Computed values

HSE06 gives InLaTe₂ (space group No. 160) an E_f of -1.21 eV atom⁻¹.
PBEsol gives Zr₂N₂Te (space group No. 194) a second-order elastic constant C33 of 218.4 GPa, a second-order elastic constant C44 of 78.36 GPa, a Poisson's ratio (Voigt–Reuss–Hill average) of 0.298, a polycrystalline longitudinal sound velocity of 5.812 km s⁻¹, a speed of sound (shear waves, polycrystal) of 3.119 km s⁻¹ and an elastic-constant Debye temperature T_D of 408.9 K.
PET-OMAD-S (machine-learned potential) gives RbCu₃Se₂ (space group No. 164) a lowest optical-branch frequency at the BZ center (negative for an imaginary mode) of 50.28 1/cm, a κ_l,avg (300 K) of 0.900 W m-1 K-1, a κ_L perpendicular to c at 300 K of 1.032 W m-1 K-1, a κ_ph ∥ c at 300 K of 0.635 W m-1 K-1 and a Tr(κ_L)/3 at 300 K with zero isotopic mass variance of 0.902 W m-1 K-1.
SCAN0 gives Rb₂NaIrO₆ (space group No. 225) a calculated E_g (direct) of 2.046 eV and a median energy of optical excitations of 3.653 eV.
MACE-MPA-0 (machine-learned potential) predicts that LiGeNO (space group No. 59) (remark: without LO-TO splitting) has a highest phonon wavenumber at q = 0 (without LO–TO splitting) of 602 1/cm.
CHGNet 0.3.0 (machine-learned potential) gives PtNi (space group No. 166) a volume per atom of 13.5 Å3/atom.
HSE06+D3 predicts that 1T-PtS₂ ((101̄0) biaxial strain, ε = +1.5%) has a lowest optical-branch frequency at the BZ center (negative for an imaginary mode) of 322.4 1/cm.
rigid-ion Morse (force field) gives MgO (space group No. 156) a volume per atom of 12.1 Å3/atom. When MgO (Fm-3m) is measured, the volume is 9.34 Å³/atom (296 K, diffraction).